Calculated properties

monoclinic Au₃In₂Pt (100) (C2/m, no. 12), 19.0 Å film | r2SCAN meta-GGA | workfunction: 4.49 eV
tetragonal BiPd₉Sn₂ (P4/mmm, no. 123), lead atom occupying a tin lattice site, 1 in 4 | GGA-PBEsol | electronic density of states near the Fermi level (within about 0.4 eV): 0.348 states/eV per atom
PdAsO4 (I41md), (110) surface, 4.6 Å film | HSEsol | computed energy gap: 0.00 eV
orthorhombic Fe₃B (triiron boride) (Pnma, no. 62) | GGA-PBEsol | volume: 9.2 Å^3/atom
orthorhombic Ba₂SiTe₄ (Ama2, no. 40) | r2SCAN meta-GGA (remark: doubtful) | orientationally averaged effective hole mass (harmonic average): 1.396 m₀
rhombohedral Ag₂Br₆Ir (R3̄, no. 148) | r2SCAN+D3(BJ) | ΔH_f: -0.56 eV per atom
hexagonal Al₂Pt₄ScY (P6̄m2, no. 187), neutral antisite aluminum on the yttrium sublattice, 32-atom cell, from the pure elements | HSE06 hybrid DFT (remark: doubtful: it includes the strain energy of another functional's geometry) | formation energy: 1.64 eV
monoclinic zirconium dioxide (P2₁/c, no. 14) | HSE06 hybrid DFT | computed width of the largest electronic gap close to E_F: 5.292 eV | computed energy gap between occupied and unoccupied states: 5.292 eV [measured: band gap = 5.5 eV]
tetragonal CrRu₂Zn (110) (P4/mmm, no. 123), 6.1 Å film | HISS | computed energy gap: 0.00 eV
orthorhombic AlCaGa₂ (Pnma, no. 62), neutral gallium self-interstitial, 32-atom cell | r2SCAN meta-GGA | electronic density of states near the Fermi level (within about 0.4 eV): 0.232 states/eV per atom
InFe2Co9N3 (P-3m1) | PBEsol+DMFT | maximum PM-phase persistent d-shell moment: 2.891 μB | largest instantaneous d-shell magnetic moment: 3.005 μB
Ti4Co7Ge6 (Im-3m) | PBEsol+DMFT | maximum PM-phase persistent d-shell moment: 0.170 μB | largest instantaneous d-shell magnetic moment: 1.611 μB